{"formula": "zinc-blende InSb", "sg": "F-43m", "case": "-2% uniaxial strain along [110]", "measured": "unstrained InSb (F-43m): volume = 33.85 Å³/atom (diffraction)", "xc": "PET-OMAD-S+D3(BJ) (machine-learned potential)", "volume [Å³/atom]": 33}